Calculated properties

compound & space group & system & theory & remark & calculated energy gap [eV] & measured \\
\hline
orthorhombic calcium hafnate & Pnma, No. 62 & - & DFT-HSE06 & - & 6.2 & - \\
spinel zinc gallate & Fd-3m, No. 227 & - & HSEsol & - & 4.5 & - \\
SrEr$_{2}$Te$_{4}$ & R-3m, No. 166 & start: r²SCAN & GW (G0W0 from r2SCAN) & 4f levels left out & 2.1 & - \\
La3TaO7 & Pnma & - & DFT-HSE06 & - & 5.2 & La3TaO7 (orthorhombic weberite, Cmcm): band gap 4.6 eV \\
Ti15Sn4OsO40 & P-1 & - & r2SCANh & - & 1.4 & - \\
CaMg$_{4}$O$_{5}$ & R-3m, No. 166 & - & DFT-HSE06 & - & 6.0 & - \\
LiGeSeS & C2/m, No. 12 & - & DFT-HSE06 & - & 1.6 & - \\
MoO(OH) & I4/m & - & r2SCAN+U & - & 1.4 & - \\
BaLaNiPd & Pmmn, No. 59 & - & r2SCAN+rVV10 & - & 0.0 & - \\
RaTa$_{18}$Mo$_{16}$As$_{4}$ & P4/mmm, No. 123 & - & r2SCAN+rVV10 & - & 0.0 & - \\
SrHgTe2 & I4/mcm & - & G0W0 with spin-orbit coupling & - & 1.3 & - \\
Y$_{11}$AgNb$_{3}$IO$_{28}$ & P2, No. 3 & - & DFT-HSE06 & - & 3.0 & - \\
KNdTe2 & R-3m & - & DFT-HSE06 & 4f levels left out & 1.9 & - \\
Ba$_{3}$SiO$_{5}$ (tribarium silicate) & I4/mcm, No. 140 & - & DFT-HSE06 & - & 5.0 & - \\
chalcopyrite InGaSb$_{2}$ & - & - & HSE06+D3 & - & 0.8 & Ga0.5In0.5Sb (alloy, F-43m): band gap 0.34 eV \\
Sr$_{7}$Al$_{4}$O$_{12}$Te & P4/mmm, No. 123 & - & DFT-HSE06 & - & 1.3 & - \\
PdB$_{2}$O$_{4}$ & I-42d, No. 122 & - & r2SCAN+rVV10 & - & 1.2 & - \\
GeW$_{2}$O$_{8}$ & P2$_{1}$2$_{1}$2$_{1}$, No. 19 & - & DFT-HSE06 & - & 3.8 & - \\
K$_{40}$Cu$_{7}$AsO$_{16}$Se$_{8}$ & Fmm2, No. 42 & - & HSEsol & - & 1.4 & - \\
Na$_{11}$LiNb$_{4}$O$_{15}$(O$_{2}$) & Cm, No. 8 & - & DFT-HSE06 & - & 5.0 & - \\
Pb$_{3}$Sc$_{4}$O$_{12}$ & P-1, No. 2 & - & DFT-r2SCAN & - & 1.8 & - \\
Pt$_{2}$Sc$_{2}$O$_{7}$ & C2/c, No. 15 & - & DFT-r2SCAN & - & 2.2 & - \\
TaS3 & C2/m & - & r2SCAN+rVV10 & - & 0.0 & TaS3 (orthorhombic, C2221): band gap 0.11 eV (charge-density-wave (Peierls) gap 2Δ, below the Peierls transition, magnetic susceptibility vs temperature) \\
Cu$_{2}$CdSiS$_{4}$ & P2$_{1}$/m, No. 11 & - & DFT-HSE06 & - & 2.2 & Cu2CdSiS4 (Pmn21): band gap 2.52 eV (powder, UV/Vis/NIR diffuse reflectance) \\
GaTaO4 & C2/m & - & DFT-HSE06 & - & 5.8 & GaTaO4 (P2/c): band gap 4.61 eV (powder, diffuse reflectance) \\
Ba$_{5}$SrMg$_{2}$Si$_{4}$O$_{16}$ & P2/c, No. 13 & - & DD-RSH-CAM with spin-orbit coupling & - & 8.4 & - \\
NaCrP & P4/nmm, No. 129 & - & DFT-HSE06 & - & 0.0 & - \\
In$_{2}$CrTe$_{4}$ & P-3m1, No. 164 & - & r2SCAN+rVV10 & - & 0.0 & - \\
Tl$_{2}$WO$_{6}$ & C2/c, No. 15 & - & DFT-HSE06 & - & 1.9 & - \\
TlCl$_{3}$ (thallium(III) chloride) & Pnnm, No. 58 & - & DD-r2SCANH with spin-orbit coupling & - & 3.2 & - \\
Mg$_{2}$RhCu$_{3}$ & P6$_{3}$/mmc, No. 194 & - & DFT-r2SCAN & - & 0.0 & - \\
Ba2HfTe4 & Pbam & - & r2SCAN+rVV10 & - & 0.7 & - \\